{"compound": "HP3-SiS₂", "method": "DD-RSH-CAM", "computed band gap E_g [eV]": 4.91}
{"compound": "CoIr3", "space_group": "I4/mmm", "method": "PBEsol", "shear modulus [GPa]": 209, "elastic modulus [GPa]": 518}
{"compound": "Mg₂HgTe₃", "space_group": "Cc", "system": "(010) slab", "method": "r2SCAN+rVV10", "surface energy σ [J m-2]": 0.36}
{"compound": "FeCo₄Ga", "space_group": "P3m1", "method": "r²SCAN", "density [g cm⁻³]": 8.73, "energy above the convex hull of competing phases [meV atom⁻¹]": 33, "cohesive energy of the solid [eV/atom]": 4.54, "electronic DOS g(E_F) [per eV per atom]": 0.69}
{"compound": "SnTe₂", "space_group": "P3̄m1", "method": "optB86b-vdW", "density [g cm⁻³]": 6.65, "energy above the convex hull of competing phases [meV atom⁻¹]": 67, "electronic DOS g(E_F) [per eV per atom]": 0.55}
{"compound": "MgGeAs₂", "space_group": "I4̄2d", "method": "r²SCAN", "density [g cm⁻³]": 4.16, "energy above the convex hull of competing phases [meV atom⁻¹]": 8, "cohesive energy of the solid [eV/atom]": 3.19}
{"compound": "LiBO2", "space_group": "I-42d", "system": "temperature: 300, mass of: Li, mass: 23.0", "method": "Boltzmann equation in r2SCAN, with Li's mass set to 23", "directionally averaged κ_L at room temperature from the r2SCAN phonon BTE with one element's mass altered [W/(m·K)]": 19.27, "largest eigenvalue of κ_lat (r2SCAN, phonon BTE, T = 300 K, one element's mass altered) [W/(m·K)]": 22.22, "lattice thermal conductivity along the least conductive direction at room temperature (BTE, r2SCAN, one element's atomic mass modified) [W/(m·K)]": 17.80, "lattice thermal conductivity anisotropy κ_max/κ_min at room temperature with one element's mass changed (BTE, r2SCAN)": 1.25, "r2SCAN BTE isotope-pure κ_ph at room temperature, averaged over directions, with one element assigned a different mass [W/(m·K)]": 20.18, "mean fractional linewidth ⟨Γ/ω⟩ at room temperature from the phonon BTE (r2SCAN, one element assigned a different mass) [%]": 1.38}
{"compound": "clinoenstatite-type MgGeO₃", "method": "AMSET without the carriers' screening of phonons (r2SCAN's bands fitted to HSE06's, with spin-orbit coupling)", "fraction of hole scattering due to polar phonons in the pure crystal at room temperature [%]": 93, "AMSET peak σS² along the most favorable axis divided by σS² along the least favorable axis at equal p-type doping and 300 K": 6.2, "maximum p-type power factor along the best axis at room temperature from AMSET [μW/(cm K²)]": 5.1, "σ (p = 10¹⁹ cm⁻³, 300 K, AMSET) [S/cm]": 8, "hole mobility at p = 10¹⁹ cm⁻³ and 300 K (AMSET) [cm²/Vs]": 5}
{"compound": "CaC2-type SrC₂", "method": "Meep, on r2SCAN with the gap of HSE06", "wire-grid polarization extinction ratio (PER) at 193 nm [dB]": 17.6, "wire grid polariser transmission at 193 nm [%]": 41}
{"compound": "CdZn₄Te₅", "space_group": "P3m1", "method": "Boltzmann equation in r2SCAN+rVV10", "relative coherence contribution to the lattice thermal conductivity at room temperature (BTE, r2SCAN) [%]": 2.51, "κ_L,max/κ_L,min at room temperature (r2SCAN, BTE)": 1.75, "κ_lat along the lowest-conductivity axis (T = 300 K, BTE, r²SCAN) [W/(m·K)]": 3.95, "average phonon broadening relative to mode frequency at room temperature from the BTE with the r2SCAN functional [%]": 1.34, "Tr(κ_L)/3 at room temperature from DFT (r2SCAN) and the Boltzmann transport equation [W/(m·K)]": 5.92}
{"compound": "Na6MgCl8", "space_group": "Fm-3m", "method": "HSE06", "HSE06 maximum zone-center phonon frequency without the non-analytical term correction [cm-1]": 275, "HSE06 integrated intensity of the strongest infrared band [km/mol per formula unit]": 1485, "volume-normalised total infrared band strength at the HSE06 level [km/mol per Å³]": 6.07, "HSE06-calculated ratio of the strongest infrared line's strength to the summed strength of all lines [%]": 69, "wavenumber of the most intense infrared band calculated with HSE06 [cm-1]": 169}
{"compound": "CrTaO₄", "space_group": "I4₁md", "method": "r²SCAN", "remark": "without scattering by spins", "r2SCAN-BTE κ_l ∥ a at room temperature [W/(m·K)]": 14.69, "b-axis lattice thermal conductivity at room temperature from the Boltzmann transport equation with r2SCAN [W/(m·K)]": 14.69, "phonon thermal conductivity along the c axis at room temperature from r2SCAN Boltzmann transport calculations [W/(m·K)]": 16.88, "mean κ_lat at room temperature with no phonon–isotope scattering (r2SCAN phonon BTE) [W/(m·K)]": 15.46, "maximum over directions of the r2SCAN lattice thermal conductivity (LTC) at room temperature [W/(m·K)]": 16.88}
{"compound": "Cu₈As", "space_group": "I4/mmm", "system": "(111) slab", "method": "r²SCAN", "surface energy σ [J m-2]": 1.30}
{"compound": "Ba₄Zr₃TiO₁₂", "space_group": "P4/mmm", "method": "MPB, on r2SCAN with the gap of HSE06", "lower wavelength bound of a waveguide's anomalous-dispersion regime [nm]": 625}
{"compound": "Si₂Se", "space_group": "P2₁2₁2", "method": "r2SCAN+rVV10", "atomic volume [Å³/atom]": 22.1}
{"compound": "Zr₃S", "space_group": "P4₂/n", "method": "r2SCAN, from the Fermi surface", "mean intraband plasma frequency [eV]": 1.58}
{"compound": "Al₄GeO₈", "space_group": "C2/m", "method": "r²SCAN", "magnetic moment per atom [μB per atom]": 0.00}
{"compound": "GaSI", "space_group": "I4₁/a", "method": "r²SCAN", "high-frequency dielectric constant ε_∞": 4.61}
{"compound": "HgBeS2", "space_group": "I-42d", "method": "r2SCAN+rVV10", "density [g cm⁻³]": 5.99, "energy above the convex hull of competing phases [meV atom⁻¹]": 41, "cohesive energy of the solid [eV/atom]": 3.39}
{"compound": "Sr₂Ti₃O₈", "space_group": "C2/m", "method": "Boltzmann equation in r2SCAN+U", "r2SCAN+U BTE mode-averaged phonon linewidth normalized by frequency at room temperature [%]": 8.84}
{"compound": "Mg2Ag6In", "space_group": "P42/mnm", "method": "PBEsol", "computed band gap E_g [eV]": 0.00}
{"compound": "Hf₂Pd₃P₃", "space_group": "Pnma", "method": "r²SCAN", "shear modulus [GPa]": 38, "elastic modulus [GPa]": 106}
{"compound": "Sc₂Al", "space_group": "P6₃/mmc", "method": "r2SCAN, with independent particles", "imaginary refractive index k of the film at 365 nm": 2.37, "n_film(365 nm)": 2.12}
{"compound": "Sc5SbSe4", "space_group": "Immm", "method": "r2SCAN+rVV10", "density [g cm⁻³]": 5.19, "energy above the convex hull of competing phases [meV atom⁻¹]": 44, "cohesive energy of the solid [eV/atom]": 5.13, "electronic DOS g(E_F) [per eV per atom]": 0.56}
{"compound": "Al₂SiO₅", "space_group": "Pnnm", "method": "HSE06", "atomic volume [Å³/atom]": 10.7, "measured": "volume = 10.70 Å³/atom (298 K, diffraction)"}
{"compound": "Ruddlesden-Popper Sr₃Fe₂O₆", "system": "(101) slab", "method": "r²SCAN", "surface energy σ [J m-2]": 0.91}
{"compound": "β-Sn", "space_group": "I4₁/amd", "system": "(001) slab", "method": "r²SCAN", "work function [eV]": 4.18, "measured": "Sn (I41/amd): work function = 4.42 eV"}
{"compound": "UAlGe2", "space_group": "P4/mmm", "method": "revTPSS", "magnetic moment per atom [μB per atom]": 0.00}
{"compound": "Al2O3", "space_group": "Pbcn", "method": "an independent-particle absorption spectrum (r2SCAN, shifted to HSE06's gap)", "computed energy of the absorption threshold above the fundamental gap [eV]": 0.05, "birefringence at 589 nm": 0.003, "n at 589 nm": 1.75, "measured": "Al2O3 (sapphire, R-3c): size of the birefringence = 0.0079 (single crystal, at 900 nm), refractive index = 1.769 (at 589.3 nm, 293 K)"}
{"compound": "LiInGe₂O₆", "space_group": "C2/c", "method": "r²SCAN", "formation energy per atom [eV/atom]": -1.91}
{"compound": "CsHoTe₂", "space_group": "R3̄m", "system": "(101̄1) slab", "method": "r2SCAN+rVV10", "surface energy σ [J m-2]": 0.47}
{"compound": "PdTe₅", "space_group": "P2/m", "system": "(001) slab", "method": "r²SCAN", "surface energy σ [J m-2]": 0.11}